Simulation summary

At the optPBE-vdW level, FeCo2Sn (P4/mmm) (-0.8% biaxial strain in the (001) plane) shows an atomic volume of 13.5 Å³/atom. At the PBEsol level, MnFe$_{2}$PtNi$_{2}$ (P4mm) ((001) in-plane biaxial strain of +2%) (remark: doubtful) shows an atomic volume of 12.1 Å³/atom. According to r²SCAN+rVV10, Ni$_{3}$Au$_{3}$Ga$_{2}$ (Pmmm) has an atomic volume of 13.8 Å³/atom. According to PET-OMAD-S (machine-learned potential), Ni$_{4}$Ru$_{3}$Al (Pmmm) has an atomic volume of 11.9 Å³/atom. At the mBEEF level, PtAg (Pm-3m) shows an atomic volume of 15.9 Å³/atom. According to r2SCAN, Ni$_{2}$Cu$_{2}$Al$_{3}$ (I4mm) ((001) in-plane biaxial strain of -2.4%) has an atomic volume of 11.9 Å³/atom. According to MACE-MPA-0 (machine-learned potential), ZnWN2 (P63mc) has an atomic volume of 10.7 Å³/atom. At the PBEsol level, perovskite-type Mn$_{4}$C (Pm-3m) (uniaxial strain ε = +1.2% along [001]) (remark: doubtful) shows an atomic volume of 10.4 Å³/atom. According to PET-OMat-S (machine-learned potential), TiRu$_{4}$Ge$_{3}$ (I4/mmm) has an atomic volume of 14.0 Å³/atom. At the MACE-MPA-0 (machine-learned potential) level, NiPd5C2 (C2) shows an atomic volume of 13.0 Å³/atom. According to r2SCAN, TlAsP2S6 (P21) has an atomic volume of 25.4 Å³/atom. According to r2SCAN, Ni$_{3}$Au$_{2}$AgGe$_{2}$ (Amm2) has an atomic volume of 14.9 Å³/atom. At the HSE06 level, PoCl$_{2}$ (Fm-3m) shows an atomic volume of 28.3 Å³/atom. Experimentally, PoCl2 (Pmmm) has a volume of 23.77 Å³/atom (diffraction). At the r2SCAN level, Hf$_{2}$Ni$_{2}$AlAs (I-42d) (uniaxial strain ε = -1% along [001]) shows an atomic volume of 16.6 Å³/atom. At the PBEsol level, Ga$_{3}$AlP$_{3}$As (Pmm2) shows an atomic volume of 20.8 Å³/atom. At the r²SCAN+rVV10 level, Mo$_{5}$Ru$_{3}$Ni$_{2}$ (Cm) (at a pressure of 5 GPa) shows an atomic volume of 13.6 Å³/atom. At the r2SCAN level, Ti$_{3}$Pd$_{2}$NiGa$_{2}$Al (Amm2) shows an atomic volume of 14.9 Å³/atom. According to PBEsol, Mg$_{2}$Al (C2/c) has an atomic volume of 20.1 Å³/atom. At the GFN1-xTB (tight binding) level, Al$_{4}$GaAs$_{5}$ (I-4) shows an atomic volume of 22.1 Å³/atom. At the SevenNet-l3i5 (machine-learned potential) level, CoNi$_{3}$Si$_{8}$ (Cmmm) ((010) in-plane biaxial strain of +1.5%) shows an atomic volume of 13.2 Å³/atom. According to PET-MAD-S 1.6+D3(BJ) (machine-learned potential), CIN (Pmmn) (remark: doubtful: it relaxed to a cell whose proportions differ from the given one's by over 8%) has an atomic volume of 26.1 Å³/atom. According to r2SCAN, Ti$_{3}$V$_{3}$MoNi (R-3) has an atomic volume of 14.4 Å³/atom. At the SevenNet-0 (machine-learned potential) level, hcp Fe (P63/mmc) shows an atomic volume of 10.3 Å³/atom. Measurements on Fe (Im-3m) find a volume of 11.73 Å³/atom (diffraction). At the PBEsol level, InAlS3 (R3c) shows an atomic volume of 19.2 Å³/atom. According to MACE-MPA-0 (machine-learned potential), HfBi$_{2}$ (Pnma) has an atomic volume of 26.9 Å³/atom. According to vdW-DF3-opt1, Hf$_{4}$WS$_{4}$Se$_{6}$ (P3m1) has an atomic volume of 22.3 Å³/atom. At the r2SCAN level, Rh$_{3}$Tl$_{4}$ (R-3m) shows an atomic volume of 19.9 Å³/atom. At the optB86b-vdW level, MoFeIr$_{2}$ (P4/mmm) (uniaxial strain ε = -2.4% along [001]) shows an atomic volume of 13.4 Å³/atom. According to LDA, NaInO$_{2}$ (R-3m) has an atomic volume of 12.0 Å³/atom. At the r2SCAN level, In$_{3}$Al$_{2}$Sb$_{3}$As$_{2}$ (Cm) shows an atomic volume of 29.8 Å³/atom. According to MACE-MPA-0 (machine-learned potential), CdB2O4 (I4/m) (-2.4% uniaxial strain along [001]) has an atomic volume of 10.7 Å³/atom. At the r2SCAN level, Rh2O3(II)-type Fe$_{2}$O$_{3}$ (uniaxial strain ε = +1% along [100]) shows an atomic volume of 10.0 Å³/atom. In experiments on unstrained Fe2O3 (R-3c), the volume is 10.06 Å³/atom (diffraction).